formula, symmetry, system, method, remark, result, lab value
3C-CSi, -, -1% axial strain in the [110] direction, GW (G₀W₀@PBE), -, calculated smallest direct gap 5.517 eV, "unstrained CSi (3C, F-43m): smallest direct gap = 5.8 eV (X5v-X1c critical point transition, assigned with band calculation, reflectivity)"
Mo2CSi, P-6m2, -, GGA-PBEsol, -, density of states within about 0.2 eV of the Fermi level 0.387 states/eV per atom; mean Fermi velocity 4.221 10⁵ m/s; shear modulus (Hill average) 158.4 GPa; Young's modulus (Hill average) 398.7 GPa; elastic constant C11 420.3 GPa; elastic constant C12 179.8 GPa, -
TaP (tantalum phosphide), I41md, -, GGA-PBEsol, -, volume 15.5 Å³/atom, -
GeMoSiW, P3m1, -, r²SCAN, -, "resistivity times mean free path, ρλ (in the basal plane) 22.84 10⁻¹⁶ Ω m²; resistivity times mean free path, ρλ (along c) 13.86 10⁻¹⁶ Ω m²", -
cubic F2Sr, Fm-3m, (110)-plane biaxial strain: +1.5%, r²SCAN, -, calculated band gap 7.51 eV, -
PSY2, P4/mmm, -, PET-OMAD-S (machine-learned potential), -, shear modulus (Hill average) 52.76 GPa; Young's modulus (Hill average) 133.4 GPa; highest zone-centre vibration of the computed cell 299.9 cm⁻¹; energy of mixing from YS and YP in the Fm-3m structure -56.99 meV/atom; Poisson's ratio (Hill average) 0.264; longitudinal speed of sound in a polycrystal 5.904 km/s, -
löllingite (As2Fe), -, -1.5% axial strain in the [100] direction, GGA-PBEsol, without LO-TO splitting, highest zone-center phonon 350 cm-1, -
kotulskite (PdTe), P63/mmc, at 1 GPa, rev-vdW-DF2, -, lowest optical phonon at the zone centre (negative if imaginary) 81.55 cm⁻¹, -
cubic MgO6Pb2W, -, -, PBEsol0, -, calculated band gap 4.41 eV, -
As2B3Sb, I-4m2, -, GGA-PBEsol, -, bulk modulus 127 GPa, -
BrKSe3, R3m, -, PBEsol+D3(BJ), doubtful, electron effective mass 1.11 m_e, -
rock-salt HNa, -, -, GGA-PBEsol, -, density 1.449 g/cm³; mean distance to the nearest neighbour 2.396 Å; lattice constant a 4.791 Å; mean distance from the Na site to its 6 nearest neighbours 2.396 Å, "density = 1.4 g/cm³ (rock-salt), a = 4.89 Å (rock salt)"
NaYSe2, R-3m, -, PET-OMAD-S (machine-learned potential), without LO-TO splitting, highest zone-center phonon 214 cm-1, -
ScAlN2, P3m1, -, GGA-PBEsol, doubtful, hole mass (harmonic mean over directions) 7.864 m_e, -
Heusler GaRu2Ta, -, -, GGA-PBEsol, -, Poisson's ratio (Hill average) 0.291; longitudinal speed of sound in a polycrystal 5.786 km/s; transverse speed of sound in a polycrystal 3.140 km/s; elastic Debye temperature 428.9 K, -
antifluorite Li2Se, -, "(001)-plane biaxial strain: +1.5%, cell clamped out of plane", LDA+SOC, -, electron effective mass 0.38 m_e, -
B3N2P, I-4m2, (100)-plane biaxial strain: -2%, GGA-PBEsol, -, lattice constant c 11.62 Å; density 3.443 g/cm³; mean distance to the nearest neighbour 1.643 Å; shortest distance from N to its first shell of neighbours 1.596 Å; longest distance from N to its first shell of neighbours 1.628 Å; strain normal to the (100) plane 0.695 %, -
matlockite-type CaClF, -, (001)-plane biaxial strain: +1.5%, optB88-vdW, -, volume 17.3 Å³/atom, unstrained CaClF (P4/nmm): volume = 17.23 Å³/atom (diffraction)
AlB2-type B2Y, P6/mmm, (0001)-plane biaxial strain: -3.6%, LDA (VWN), -, density of states within about 0.2 eV of the Fermi level 0.395 states/eV per atom; mean Fermi velocity 5.612 10⁵ m/s, -
CCdS3, R-3c, -, DFT-LDA, -, electron effective mass 0.48 m_e, -
fcc Ca, -, -, GGA-PBEsol, -, bulk modulus 18 GPa, bulk modulus = 17.2 GPa
B2GaN2P, I-4m2, -, r2SCAN+rVV10, -, volume 9.6 Å³/atom, -
rock-salt CaO, Fm-3m, -, GGA-PBEsol, -, calculated smallest direct gap 3.899 eV, "smallest direct gap = 6.88 eV (NaCl structure, 2 K, at X)"
cristobalite-like BO4P, -, (100)-plane biaxial strain: +2%, HSE06@PBE, -, calculated smallest direct gap 9.458 eV, -